tetragonal HfTiO4(310) slab (I41/amd); r2SCAN; surface energy 1.02 J/m2
rhombohedral SnSe2 (R-3m); r2SCAN+rVV10; volume 26.9 Å³/atom; vs experimental value: SnSe2 (P-3m1): volume 25.73 Å³/atom (diffraction)
trigonal HfTi2O6 (P321); r2SCAN+rVV10; elongation of the equilibrium shape 1; flatness of the equilibrium shape 1.05; mean surface energy of the equilibrium shape 1.45 J/m²; formation energy of a 5 nm particle -3.399 eV per atom; sphericity of the equilibrium shape 0.95
Ba2Mg14Pt8Cu21 (R-3m); r2SCAN; density 7.97 g/cm³; energy above competing phases 59 meV/atom; cohesive energy 3.79 eV/atom; states at Fermi level 0.41 per eV per atom
tetragonal Li2Zn2GaAlAs4(001) slab (I-42m); r2SCAN; surface energy 0.84 J/m2
rhombohedral ScInO2(0001) slab (R-3m); r2SCAN; surface energy 0.40 J/m2
tetragonal Mn2FeRh3Sb2(100) slab (P-4m2); r2SCAN; surface energy 1.27 J/m2
Li2CaMgAl2N4 (Pc); an estimate of Ce³⁺'s light (r2SCAN+U ΔSCF and a learned potential's force constants); estimated Stokes shift of Ce³⁺ 0.21 eV; estimated width of each of Ce³⁺'s two emission bands at 300 K 202 meV